First-principles data

| Compound | Symmetry | Case | experiment | Functional | Remark | Result |
|---|---|---|---|---|---|---|
| rocksalt magnesium sulfide | Fm-3m, cubic | - | volume = 17.61 Å³/atom (diffraction) | DFT (LDA) | - | mean atomic volume 17.3 Å³ per atom |
| ScCuF2I2 | P4mm, tetragonal | - | - | PBE+D3(BJ) | doubtful: the gap is so narrow that the bands may be crossed or inverted | computed electronic band gap 0.13 eV |
| K2O6BrCl | Cm, monoclinic | - | - | DFT-PBEsol | - | density 2.924 g cm⁻³; mean NN distance 1.837 Å; cell parameter a 6.507 Å; lattice constant b 5.836 Å; c 8.756 Å; conventional-cell β 98.54 degrees |
| InBN2 | P-3m1 | - | - | rev-vdW-DF2 | - | density 4.698 g cm⁻³; mean NN distance 1.840 Å; cell parameter a 2.632 Å; c 18.10 Å; mean bond length between the In site and its 3 nearest neighbours 2.632 Å |
| BiSbTe3 | - | sheet | - | DFT-HSE06 | - | computed electronic band gap 1.13 eV |
| cubic gallium arsenide | - | - | band gap = 1.35 eV (direct) | optB88-vdW | doubtful: the gap is so narrow that the bands may be crossed or inverted | computed electronic band gap 0.03 eV |
| SiO2 (silica) | I4/mmm, tetragonal | +1.5% (001) biaxial strain, out-of-plane dimension fixed | - | DFT-PBE | doubtful | hole eff. mass (directional harmonic avg.) 1.714 mₑ |
| LaBiFe2O6 | R32 | at 5 GPa | - | RPBE | - | average DOS within approximately ±0.2 eV of the Fermi level 0.489 states/eV per atom; spin polarization near the Fermi level -64.83 %; maximum site-projected spin moment 2.711 Bohr magnetons |
| Ge8SSe7 | Pm, monoclinic | under uniaxial strain of -2.4% in the [010] direction | - | rev-vdW-DF2 | - | cell parameter a 8.950 Å; lattice constant b 3.779 Å; c 10.98 Å; density 5.211 g cm⁻³; mean NN distance 2.560 Å; shortest center-to-vertex distance in the Se coordination polyhedron 2.581 Å |
| InAgLi2 | F-43m, cubic | - | - | rev-vdW-DF2 | - | formation enthalpy -0.28 eV/atom |
| ZrB2 (zirconium diboride) | P6/mmm, hexagonal | constrained to the AlB2 lattice | - | DFT-PBE | - | mean NN distance 1.956 Å; mean bond length between the Zr site and its 12 nearest neighbours 2.392 Å |
| MgK2F2Cl2 | I4/mmm, tetragonal | - | - | vdW-DF2 | - | mean atomic volume 24.8 Å³ per atom |
| NbMoS2Se2 | P3m1, trigonal | - | - | vdW-DF-C09 | - | average DOS within approximately ±0.2 eV of the Fermi level 0.476 states/eV per atom |
| ZnGeSe3 | - | sheet | - | DFT (LDA) | - | computed electronic band gap 0.00 eV |
| HfTi3O8 | Cmmm | - | - | DFT-r2SCAN | - | density 6.491 g cm⁻³; mean NN distance 2.084 Å; cell parameter a 6.856 Å; lattice constant b 9.730 Å; c 3.452 Å; mean bond length between the Ti site and its 8 nearest neighbours 2.094 Å |
| Co2MoNb | Cmmm, orthorhombic | - | - | PET-OMat-S (machine-learned potential) | - | mean atomic volume 13.5 Å³ per atom |